Simulation summary

According to r2SCAN meta-GGA, CaGe4LaMn2 [I-4m2] has a volume of 20.9 Å³/atom.
According to HSEsol, KCdAs [P4/nmm] has a volume of 26.8 Å³/atom.
At the DFT (PBE) level, BaO6PtTe [P312] shows a volume of 15.9 Å³/atom.
According to r2SCAN+rVV10, BaPd3As2Te2 [R-3m] has a volume of 26.6 Å³/atom.
According to r2SCAN meta-GGA, H6K2LiSc [Fm-3m] (nonmagnetic calculation) has a volume of 13.9 Å³/atom.
According to DFT (PBE), Br4CsLu [I41/a] has a volume of 45.7 Å³/atom.
When B3LiO5 (Pna21) is measured, the volume is 8.90 Å³/atom (293 K, diffraction). At the r2SCAN meta-GGA level, B3LiO5 [Cmc21] shows a volume of 7.3 Å³/atom.
At the r2SCAN meta-GGA level, U2VC3 [R-3m] shows a volume of 12.5 Å³/atom.